Calculated properties

| compound | symmetry | system | theory | remark | theoretical band gap [eV] | observed |
|---|---|---|---|---|---|---|
| (0 0 1) β-PtI2 surface | - | film 6.8 angstroms in thickness | HSE06@PBE | - | 0.85 | - |
| (11-20) IrCo surface | R-3m | film 4.0 angstroms in thickness | DFT-PBE | not the ground state | 0.00 | - |
| GeCr2SiTe6 | R3 | - | PBE+D3(BJ) | doubtful: the gap is so narrow that the bands may be crossed or inverted | 0.13 | - |
| MoW2VS8 | Pmm2 | - | DFT-r2SCAN | - | 0.00 | - |
| (10-10) ZrVC2 surface | R-3m | film 3.6 angstroms in thickness | DFT-PBEsol | - | 0.00 | - |
| HfTi3O8 | Amm2 | - | DFT-r2SCAN | - | 3.29 | - |
| Sc2Ti2O7 | C2/m | - | DFT (LDA) | - | 3.65 | - |
| Y3Sc2InN6 | Cm | - | PW91 | - | 0.69 | - |
| (11-20) wurtzite InN surface | P63mc | film 3.5 angstroms in thickness | PW91 | - | 1.25 | bulk InN (P63mc): band gap = 0.7 eV (approximate) |
| W2S3Se | Cm | freestanding sheet, 1-layer slab | DFT-HSE06 | - | 2.42 | - |
| zinc-blende CdSe | F-43m | - | HSEsol | - | 1.33 | band gap = 1.67 eV (zincblende) |
| rutile MgF2 | - | - | DFT-PBE | - | 7.05 | band gap = 12.2 eV |
| (1 1 0) FeNi2 surface | I4/mmm | film 3.6 angstroms in thickness | AM05 | - | 0.00 | - |
| WMoS4 | Cm | freestanding sheet, 2 monolayers | DFT (LDA) | - | 1.15 | WMoS4 (alloy, P63/mmc): optical gap = 1.87 eV (1 layer, reflectance contrast at room temperature) |
| (0 0 1) body-centered tetragonal In surface | - | film 15.7 angstroms in thickness | vdW-DF-cx | - | 0.00 | bulk In (I4/mmm): band gap = 0 eV (a metal, no gap) |
| Mg3La | Fm-3m | (110) surface, 10.5 Å film | DFT-PBE | - | 0.00 | bulk Mg3La (Fm-3m): band gap = 0 eV (a metal, no gap) |
| (0 0 1) rutile HfO2 surface | - | film 4.9 angstroms in thickness | HSE06@PBE | - | 4.11 | bulk HfO2 (phase not stated): band gap = 5.8 eV (approximate) |
| (0 0 1) YNbO4 surface | P2/c | film 7.9 angstroms in thickness | DFT-PBE | - | 3.52 | bulk YNbO4 (C2/c): band gap = 4.1 eV |
| InGaZnO4 | R3m | (11-20) surface, 4.9 Å film | r2SCAN+D3(BJ) | doubtful: the cells may differ in a second way, such as a distortion that only some of them made, so their differences needn't come from the stated change | 1.56 | bulk InGaZnO4 (R-3m): band gap = 3.27 eV (powder, optical gap) |
| TiPtSi | F-43m | - | r2SCANh | - | 1.73 | - |
| WO3 | R-3c | - | GW (G0W0@PBE) | - | 1.04 | WO3 (phase not stated): band gap = 2.8 eV (orthorhombic) |
| (1 1 0) fluorite CdF2 surface | - | film 9.7 angstroms in thickness | HSE06@PBE | - | 4.78 | bulk CdF2 (Fm-3m): band gap = 8.0 eV (approximate) |
| CdI2 | - | freestanding sheet | DFT-HSE06 | - | 3.48 | - |
| (0 0 1) B1 YbTe surface | - | film 12.5 angstroms in thickness | DFT-PBEsol | - | 0.00 | bulk YbTe (Fm-3m): band gap = 1.7 eV (lower end of a quoted experimental range) |